Computed values

| formula | space group | case | method | B_0 [GPa] | measured |
|---|---|---|---|---|---|
| ZrSSe | No. 156 | in the unit cell of SnSSe | PBE+D3(BJ) | 31 | - |
| ordered GeS₁.₅Te₀.₅ | No. 166 | - | SevenNet-l3i5 (machine-learned potential) | 42 | - |
| SnO | Pmn21 | - | PBE+D3(BJ) | 20 | SnO (P4/nmm): bulk modulus = 35 GPa |
| CoCu2 | I4/mmm | - | MEAM (force field) | 159 | - |
| Mg2Cd2SeTe3 | Fmm2 | - | PET-OMAD-S+D3(BJ) (machine-learned potential) | 43 | - |
| Hf₃W₃Ga₂ | No. 155 | - | PET-OMat-S (machine-learned potential) | 151 | - |
| ordered Cd₀.₅Zn₀.₅Se | No. 156 | - | DFT-r2SCAN | 57 | - |
| LaNiAl₂ | No. 65 | - | SevenNet-l3i5 (machine-learned potential) | 79 | - |
| BaSe | P63/mmc | at 0.5 GPa, started as P63/mmc | PET-OMat-S (machine-learned potential) | 35 | BaSe (rock-salt, Fm-3m) at ambient pressure: bulk modulus = 36 GPa |
| Sr2Ag2AsPb | P-6m2 | - | PET-MAD-S 1.6 (machine-learned potential) | 44 | - |
| WVSn₂S₈ | No. 12 | - | MACE-MPA-0 (machine-learned potential) | 38 | - |
| ZnSnO₃ | No. 155 | - | rigid-ion Morse (force field) | 160 | - |
| ScInYN3 | P-3m1 | - | DFT-PBE | 170 | - |
| L12 NbRu3 | Pm-3m | at 7.5 GPa | DFT-r2SCAN | 323 | - |
| Fe₉CoPtPd | No. 6 | - | EAM (force field) | 197 | - |
| CaLaMn₂O₆ | No. 225 | - | MACE-MPA-0 (machine-learned potential) | 180 | La0.5Ca0.5MnO3 (alloy, orthorhombic perovskite, Pnma): bulk modulus = 172 GPa (300 K, synchrotron powder XRD in diamond anvil cell) |
| TiMoAl₂ | No. 47 | - | EAM (force field) | 70 | - |
| Ge3Si8C | Cm | - | PET-OMAD-S (machine-learned potential) | 83 | - |
| Ga5Sb4Bi | Cm | - | PET-OMat-S (machine-learned potential) | 41 | - |
| CuPdSn | No. 139 | - | DFT-PBE | 111 | - |
| ordered Ga₀.₅Al₁.₅S₃ | No. 8 | - | SevenNet-0 (machine-learned potential) | 73 | - |
| PtPd₂NiSi₂ | No. 115 | - | PET-OMat-S (machine-learned potential) | 169 | - |
| ordered Ta₀.₅Nb₀.₅N | No. 44 | - | DFT-PBE | 325 | - |
| Tl | Im-3m | - | rev-vdW-DF2 | 30 | Tl (P63/mmc): bulk modulus = 35.9 GPa (300 K) |